DFT (PBEsol) gives TiAgCu2 in I4/mmm (on the lattice of TiRhCu2) a near-Fermi-level density of states (DOS, window half-width ≈ 0.2 eV) of 0.815 states/eV per atom, a ⟨v_F⟩ of 2.540 10⁵ m/s, a direction-averaged Drude plasma frequency of 3.901 eV, an unscreened plasma energy in the basal plane of 4.556 eV, an orientation-averaged ρλ product of 11.47 10⁻¹⁶ Ω m² and an ab-plane ρ × λ of 8.722 10⁻¹⁶ Ω m².
HSE06 hybrid DFT gives MgHfPt4Zn2 in P4/mmm a near-Fermi-level density of states (DOS, window half-width ≈ 0.2 eV) of 0.248 states/eV per atom.
r2SCAN meta-GGA predicts that orthorhombic NbGa in Cmcm, No. 63 ((010) biaxial strain, ε = -0.5%) (remark: doubtful: the average over energy may be far from the value at the Fermi level itself, and can even change the other way) has a near-Fermi-level density of states (DOS, window half-width ≈ 0.2 eV) of 0.244 states/eV per atom.
r2SCAN+D3(BJ) predicts that cubic BaSrAl4 in F-43m, No. 216 has a near-Fermi-level density of states (DOS, window half-width ≈ 0.2 eV) of 0.483 states/eV per atom.
HSEsol gives tetragonal Ti4WRu3 in P4/mmm, No. 123 a near-Fermi-level density of states (DOS, window half-width ≈ 0.2 eV) of 0.373 states/eV per atom.
MS-B86bl predicts that monoclinic Ta2W2Mo in C2/m, No. 12 has a near-Fermi-level density of states (DOS, window half-width ≈ 0.2 eV) of 0.485 states/eV per atom.
DFT-LDA gives tetragonal ZrHfRu in I4mm, No. 107 a near-Fermi-level density of states (DOS, window half-width ≈ 0.2 eV) of 1.005 states/eV per atom and a ⟨v_F⟩ of 3.127 10⁵ m/s.
BEEF-vdW gives hexagonal Ti6AgSn2 in P-62m, No. 189 a near-Fermi-level density of states (DOS, window half-width ≈ 0.2 eV) of 1.144 states/eV per atom.
MS2 gives hexagonal Ba2AgCuBi2 in P-6m2, No. 187 a near-Fermi-level density of states (DOS, window half-width ≈ 0.2 eV) of 0.089 states/eV per atom.
HSE06 hybrid DFT predicts that orthorhombic Ca2NiAuIn4 in Amm2, No. 38 has a near-Fermi-level density of states (DOS, window half-width ≈ 0.2 eV) of 0.308 states/eV per atom.
HSE06 hybrid DFT gives tetragonal Ti5Ni3 in P4/mmm, No. 123 a near-Fermi-level density of states (DOS, window half-width ≈ 0.2 eV) of 0.580 states/eV per atom.
HSE06 hybrid DFT predicts that Ba2MnZn2As2O2 in I4/mmm (-1% biaxial strain in the (001) plane) has a near-Fermi-level density of states (DOS, window half-width ≈ 0.2 eV) of 0.032 states/eV per atom, a spin polarization near the Fermi level of 52.52 %, a largest local spin magnetic moment μ_spin of 4.282 Bohr magnetons, an energy difference ΔE with respect to the unstrained lattice of 2.127 meV/atom and a mean in-plane stress σ_∥ (positive = tensile) of -1.770 GPa.
HSE06 hybrid DFT predicts that cubic MgZnAg2 in Fm-3m, No. 225 has a near-Fermi-level density of states (DOS, window half-width ≈ 0.2 eV) of 0.229 states/eV per atom and a ⟨v_F⟩ of 15.20 10⁵ m/s.
r2SCAN meta-GGA gives InGa3BBi5 in R3m (on the lattice of InGa3BSb5) a near-Fermi-level density of states (DOS, window half-width ≈ 0.2 eV) of 0.089 states/eV per atom.
vdW-DF-cx gives rhombohedral VMo2CrO6 in R3, No. 146 a near-Fermi-level density of states (DOS, window half-width ≈ 0.2 eV) of 0.467 states/eV per atom.
In experiments on ZrN (Fm-3m), the plasma energy is 7.66 eV (film, 295 K, Drude-Lorentz fit to published optical spectra) and the plasma energy is 8.08 eV (film, Drude-Lorentz fit to a published dielectric function). r2SCAN meta-GGA predicts that rocksalt ZrN in Fm-3m, No. 225 (uniaxially strained by -1.5% along [111]) has a near-Fermi-level density of states (DOS, window half-width ≈ 0.2 eV) of 0.321 states/eV per atom, a ⟨v_F⟩ of 10.35 10⁵ m/s, a direction-averaged Drude plasma frequency of 8.877 eV, an unscreened plasma energy in the basal plane of 8.889 eV, a Drude plasma energy ħω_p along the c axis of 8.853 eV and an orientation-averaged ρλ product of 6.754 10⁻¹⁶ Ω m².
r2SCAN meta-GGA predicts that hexagonal Y2C in P63/mmc, No. 194 has a near-Fermi-level density of states (DOS, window half-width ≈ 0.2 eV) of 0.759 states/eV per atom and a relative total energy (R-3m phase taken as zero) of 33.95 meV/atom.
BEEF-vdW predicts that tetragonal Lu2PdAg in P4/mmm, No. 123 has a near-Fermi-level density of states (DOS, window half-width ≈ 0.2 eV) of 0.685 states/eV per atom and a ⟨v_F⟩ of 5.646 10⁵ m/s.
OFR2 gives rocksalt HfN a near-Fermi-level density of states (DOS, window half-width ≈ 0.2 eV) of 0.301 states/eV per atom and a ⟨v_F⟩ of 10.96 10⁵ m/s.
vdW-DF-C09 predicts that cubic Hf3ZrO in Pm-3m, No. 221 has a near-Fermi-level density of states (DOS, window half-width ≈ 0.2 eV) of 0.670 states/eV per atom.
MS1 gives tetragonal Pt5Zn in P4/mmm, No. 123 a near-Fermi-level density of states (DOS, window half-width ≈ 0.2 eV) of 1.173 states/eV per atom.
DFT (PBEsol) gives trigonal DyZr2N3 in P-3m1, No. 164 a near-Fermi-level density of states (DOS, window half-width ≈ 0.2 eV) of 1.122 states/eV per atom, a spin polarization near the Fermi level of -77.50 % and a largest local spin magnetic moment μ_spin of 4.732 Bohr magnetons.
DFT (PBEsol) predicts that orthorhombic CdPb4S2Se3 in Imm2, No. 44 (lattice fixed to that of CdHg4S2Se3) has a near-Fermi-level density of states (DOS, window half-width ≈ 0.2 eV) of 0.159 states/eV per atom.
revTPSS predicts that Hf3Si2 in P4/mbm (+1% biaxial strain in the (001) plane, other dimensions held) has a near-Fermi-level density of states (DOS, window half-width ≈ 0.2 eV) of 0.720 states/eV per atom.
DFT (PBEsol) predicts that AuGeBi in P3m1 has a near-Fermi-level density of states (DOS, window half-width ≈ 0.2 eV) of 0.457 states/eV per atom, a ⟨v_F⟩ of 10.94 10⁵ m/s, a stiffness matrix element C11 of 73.13 GPa, a stiffness matrix element C12 of 49.56 GPa, a stiffness matrix element C13 of 64.63 GPa and a stiffness matrix element C33 of 77.98 GPa.
r2SCAN meta-GGA predicts that tetragonal TaRu4Al3 in P4/mmm, No. 123 has a near-Fermi-level density of states (DOS, window half-width ≈ 0.2 eV) of 0.512 states/eV per atom.
DFT-LDA gives rhombohedral TiSn2Se6 in R-3, No. 148 a near-Fermi-level density of states (DOS, window half-width ≈ 0.2 eV) of 0.493 states/eV per atom.
r2SCAN-L gives cubic TiMo in Fd-3m, No. 227 a near-Fermi-level density of states (DOS, window half-width ≈ 0.2 eV) of 1.641 states/eV per atom and a ⟨v_F⟩ of 3.684 10⁵ m/s.
DFT (PBEsol) predicts that InAuNiSn in P3m1 (-0.75% biaxial strain in the (11-20) plane) has a near-Fermi-level density of states (DOS, window half-width ≈ 0.2 eV) of 0.484 states/eV per atom, a ⟨v_F⟩ of 7.840 10⁵ m/s, a direction-averaged Drude plasma frequency of 7.038 eV, an orientation-averaged ρλ product of 9.070 10⁻¹⁶ Ω m² and a mean in-plane stress σ_∥ (positive = tensile) of -0.958 GPa.
HSE06 hybrid DFT predicts that monoclinic NbWSe4 in P2/m, No. 10 (lattice fixed to that of NbWS4) has a near-Fermi-level density of states (DOS, window half-width ≈ 0.2 eV) of 0.397 states/eV per atom.
r2SCAN+SOC gives orthorhombic ScSi2 in Cmcm, No. 63 a near-Fermi-level density of states (DOS, window half-width ≈ 0.2 eV) of 0.352 states/eV per atom.
r2SCAN+SOC gives cubic TiHfNbIr in F-43m, No. 216 a near-Fermi-level density of states (DOS, window half-width ≈ 0.2 eV) of 1.039 states/eV per atom and a ⟨v_F⟩ of 3.679 10⁵ m/s.